Computed values

At the DFT-PBE level, the rubidium hexafluorostannate(10-10) surface [P-3m1, no. 164] (film 5.4 angstroms in thickness) shows an electron affinity of 1.9 eV.
According to DFT-PBEsol, the B2 cesium chloride(110) surface (film 14.4 angstroms in thickness) has a computed band gap of 4.5 eV. Experiment gives bulk CsCl (Pm-3m) a band gap of 8.3 eV.
According to DFT-PBE, Ti5Se4 [I4/m] has a density of states within about 0.4 eV of the Fermi level of 0.756 states/eV per atom.
At the PBE+D3(BJ) level, a two-dimensional (2D) nanosheet of ordered In0.75Ga0.25Te0.5Se0.5 [Cm, no. 8] (layer count 2) shows a cleavage energy of 0.3 J/m².